We ran PBEsol on a neutral rhodium antisite on the silicon site in IrRhCuSi [F-43m, no. 216] (32-atom host supercell, chemical potentials taken from the elemental phases) and found that its E_form is 2.84 eV.
When NiFe [P6_3/mmc, no. 194] is calculated with r2SCAN, the N(E) within ~0.4 eV of EF is 0.915 states/eV per atom, the electron spin polarization in an energy window around EF is -67.44 % and the maximum atom-resolved spin moment is 2.877 Bohr magnetons. In the lab, NiFe (alloy, Fm-3m) shows an ordered moment of 2.6 μB (for Fe, neutron diffuse scattering).
We ran PET-OMat-S (machine-learned potential) on a neutral palladium antisite on the molybdenum site in MoPd4 [R-3m, no. 166] (35-site supercell, μ_Pd at the Pd-rich limit) and found that its E_form is -0.43 eV.
When a cadmium substitutional on aluminum (3-fold site) in Ga2AlN2As [P3m1, no. 156] (1 out of 6) is calculated with PET-MAD-S 1.6 (machine-learned potential), the substitution energy E_sub is 1.35 eV.
When a neutral fluorine vacancy in LiCaGaF6 [P312, no. 149] (supercell size: 27 atoms) is calculated with r2SCAN, the calculated max. energy gap near EF is 4.216 eV and the calculated energy of the lowest unoccupied state relative to the highest occupied state is 1.298 eV.
When a neutral antimony vacancy (site 3 of 4) in La4Ni3Sb8 [P-4m2, no. 115] (30-atom host supercell, chemical potentials taken from the elemental phases) is calculated with r2SCAN (remark: doubtful), the E_form is 2.84 eV.
We ran SevenNet-l3i5 (machine-learned potential) on a (101) slab of tetragonal YNbO4 (film thickness 14.0 Å) and found that its surface energy is 0.96 J m⁻².
When W4MoC5 [P-6m2] is calculated with HSE06, the N(E) within ~0.4 eV of EF is 0.116 states/eV per atom.
When Hf3RhCoCuAl3 [P-6] is calculated with MACE-MPA-0 (machine-learned potential), the mean atomic volume is 16.2 Å³/atom.
When a (001) slab of YBiO4 [P2/c, no. 13] (film thickness 10.9 Å) is calculated with r2SCAN+D3(BJ), the surface energy is 1.37 J m⁻².
When Rh5Zn [P4/mmm, no. 123] is calculated with HSE12s, the N(E) within ~0.2 eV of EF is 0.767 states/eV per atom.
We ran DSH on LaGa3Al4O12 [Cm, no. 8] and found that its calculated band-gap energy is 6.13 eV.